DFT results

Al$_2$CuLi$_2$ (space group I4$_1$/amd) by DFT (PBE) -> volume 16.2 Å³/atom
BeSr$_3$O$_4$ (space group R$\bar{3}$c) by r2SCAN meta-GGA -> volume 14.6 Å³/atom
ZnInAsTe (space group R3m) by r2SCAN+rVV10 -> volume 28.2 Å³/atom
La$_2$C$_2$I (space group P3$_1$21) by r2SCAN meta-GGA -> volume 24.1 Å³/atom
Os$_3$YLu$_6$ (space group P4mm) by r2SCAN meta-GGA -> volume 24.0 Å³/atom
ScNaSe$_2$ (space group R$\bar{3}$m) by HSE06+D3 -> volume 21.6 Å³/atom
CsAuBr2Cl (space group I4/mmm, tetragonal) by r2SCAN+rVV10 -> volume 31.9 Å³/atom
Hf$_6$N (space group R$\bar{3}$) by r2SCAN meta-GGA -> volume 19.6 Å³/atom
ZrSrNa$_2$F$_8$ (space group I422) by r2SCAN meta-GGA -> volume 13.6 Å³/atom
SCl$_2$Br$_2$ (space group P2/c) by r2SCAN+rVV10 -> volume 29.0 Å³/atom
ReSeS (space group F-43m), no spin by r2SCAN+rVV10 -> volume 18.7 Å³/atom
lithium cyanide (LiCN) (space group Pmmn) by r2SCAN meta-GGA -> volume 11.9 Å³/atom [experiment: LiCN (Pnma): volume 17.69 Å³/atom (diffraction)]
Sr$_7$ClF$_{13}$ (space group P3) by r2SCAN meta-GGA -> volume 15.8 Å³/atom
ScMg$_3$O$_3$N (space group P4/mmm) by HSE06 hybrid DFT -> volume 9.9 Å³/atom
lithium tellurite (Li$_2$TeO$_3$) (space group P2$_1$/c) by r2SCAN+rVV10 -> volume 12.3 Å³/atom [experiment: Li2TeO3 (C2/m): volume 27.53 Å³/atom (diffraction)]
Ca$_3$GeTe$_4$ (space group R3m) by r2SCAN+rVV10 -> volume 31.5 Å³/atom
manganese monoselenide (MnSe) (space group P6$_3$/mmc) by r2SCAN+rVV10 -> volume 19.6 Å³/atom [experiment: MnSe (P63mc): volume 24.70 Å³/atom (diffraction)]
PtMgBaK$_2$ (space group P4/nmm) by r2SCAN meta-GGA -> volume 46.8 Å³/atom
zinc(II) selenocyanate (Zn(SeCN)$_2$) (space group I$\bar{4}$) by r2SCAN meta-GGA -> volume 21.9 Å³/atom
perovskite ZrLaO$_2$N by r2SCAN+rVV10 -> volume 14.0 Å³/atom
CsCuBr4 (space group P21/c) by r2SCAN+rVV10 -> volume 33.7 Å³/atom
Pt$_3$Re$_4$ (space group P4/mmm) by r2SCAN meta-GGA -> volume 16.0 Å³/atom
U$_2$CoS$_5$ (space group C2/c) by r2SCAN meta-GGA -> volume 19.7 Å³/atom
scandium monoselenide (ScSe) (space group P6$_3$/mmc) by r2SCAN+rVV10 -> volume 20.4 Å³/atom [experiment: ScSe (Fm-3m): volume 20.09 Å³/atom (diffraction)]
Pd$_3$Lu$_3$SbAs$_2$ (space group P$\bar{6}$2m) by DFT (PBEsol) -> volume 18.7 Å³/atom
Hf2Nb4Pt (space group I4/mmm) by r2SCAN meta-GGA -> volume 18.5 Å³/atom
BiPdSb (space group I4/mmm) by DFT-LDA -> volume 24.0 Å³/atom
Li$_2$SiN$_2$ (space group Ibam) by r2SCAN meta-GGA -> volume 9.6 Å³/atom
caesium hexachloroantimonate (CsSbCl$_6$) (space group C2/c) by r2SCAN+rVV10 -> volume 28.9 Å³/atom
KCeBO$_6$Te (space group R3) by r2SCAN+rVV10 -> volume 15.6 Å³/atom
Zn$_3$Lu$_2$KGe$_3$ (space group P$\bar{6}$m2) by r2SCAN meta-GGA -> volume 21.7 Å³/atom
Mo$_2$ZnLi$_2$N$_4$ (space group P6$_3$mc) by r2SCAN meta-GGA -> volume 9.2 Å³/atom